InGaZnO4 (IGZO) (R3m), biaxial ε∥ = -3%, (11-20) plane; MACE-MPA-0 (machine-learned potential); V/N: 11.9 Å³ per atom
Ta3Mn3Ir3Al2Tl (Imm2); PBEsol (remark: without LO-TO splitting); maximum zone-center phonon frequency (no LO-TO splitting): 324 cm^-1
Te2As2Se (R-3m); rev-vdW-DF2 (remark: doubtful: the gap is so narrow that the bands may be inverted); average electron effective mass: 0.07 m_e
RbTaSCl4 (C2), +1% biaxial strain in the (010) plane; PBEsol; V/N: 28.0 Å³ per atom
HfAlC2 (P4/mmm); PBEsol; formation energy from the elements: -0.08 eV per atom
VAu7 (Fm-3m); r²SCAN; magnetic moment per atom: 0.43 Bohr magnetons per atom
AgZn3InS5 (P1); HSE06; calculated lowest direct band-gap energy E_dir: 2.465 eV
CaAl2As2 (R-3m); SevenNet-0 (machine-learned potential); arithmetic mean of the Voigt and Reuss shear moduli: 25.30 GPa; Young's modulus E in the Hill approximation: 65.31 GPa; elastic stiffness constant C11: 103.4 GPa; elastic stiffness constant C12: 39.48 GPa; elastic stiffness constant C13: 30.51 GPa; elastic stiffness constant C33: 70.99 GPa
CdBeSSe (P3m1); PBEsol; lowest optical phonon frequency at Γ (imaginary shown as negative): 21.54 cm^-1
InGa7Se6S2 (P3m1), under 2 GPa; LDA; calculated electronic band gap: 0.67 eV
TiTa4 (R-3m); mBEEF; density of states within about 0.2 eV of the Fermi energy: 1.417 states/eV per atom
layered antiperovskite Li7O2Br3 (I4/mmm); PBEsol; formation energy from the elements: -1.76 eV per atom
In3Ga3P5Bi (Cm); HSEsol; calculated electronic band gap: 0.55 eV
In3GaSe4 (R3m), +0.8% uniaxial strain along [11-20]; HSE06+D3(BJ); calculated lowest direct band-gap energy E_dir: 1.044 eV; strain energy per atom: 0.363 meV/atom; axial stress under uniaxial loading (tensile positive): 0.530 GPa
CdAlBiS (R3m); MACE-MPA-0+D3(BJ) (machine-learned potential) (remark: without LO-TO splitting); maximum zone-center phonon frequency (no LO-TO splitting): 399 cm^-1
β-gallium(III) oxide (C2/m), biaxial ε∥ = +2.4%, (100) plane; GFN1-xTB (tight binding); V/N: 11.4 Å³ per atom [measured: unstrained Ga2O3 (C2/m): volume = 10.44 Å³/atom (273 K, diffraction)]
MgBeZn2Te4 (P3m1); SevenNet-0 (machine-learned potential); arithmetic mean of the Voigt and Reuss shear moduli: 16.37 GPa; Young's modulus E in the Hill approximation: 43.84 GPa; elastic stiffness constant C11: 68.04 GPa; elastic stiffness constant C12: 36.63 GPa; elastic stiffness constant C13: 29.61 GPa; elastic stiffness constant C33: 80.97 GPa
MnNi7 (Fm-3m), biaxial ε∥ = -1.5%, (001) plane; MEAM (force field); strain energy per atom: 3.688 meV/atom; mean in-plane stress (negative in compression): -3.652 GPa
Al5As2Sb3 (I-4m2); HISS+SOC; calculated electronic band gap: 1.70 eV
BaZn2GaSi (I4mm); r²SCAN; lowest optical phonon frequency at Γ (imaginary shown as negative): 78.39 cm^-1
CrNi2 (Cmcm), at the lattice parameters of WNi2; SevenNet-0 (machine-learned potential) (remark: without LO-TO splitting); maximum zone-center phonon frequency (no LO-TO splitting): 210 cm^-1
hcp titanium, +2% axial strain along [0001] at fixed cross-section; r²SCAN; 300 K lattice-scattering resistivity in the basal plane: 46.48 micro-ohm cm; c-axis electron-phonon resistivity at room temperature: 44.72 micro-ohm cm; total EPC strength λ: 0.510; electron mean free path (EMFP) at room temperature: 2.994 nm [measured: unstrained Ti (P63/mmc): resistivity = 48 μΩ cm (single crystal, along c, 273 K), electron–phonon coupling constant = 0.38 (by McMillan's formula, from Tc and Debye temperature, mu* = 0.13); unstrained Ti (hcp (α), P63/mmc): resistivity = 46.9 μΩ cm (single crystal, in the basal plane, 300 K)]
Mg3Sb2O8 (R-3m); TASK; average electron effective mass: 0.41 m_e
Cd3MgS2Te2 (R3m); r²SCAN (remark: doubtful); κl,avg (300 K): 3.820 W m⁻¹ K⁻¹; orientation-averaged phonon thermal conductivity at room temperature for isotopically pure material: 3.887 W m⁻¹ K⁻¹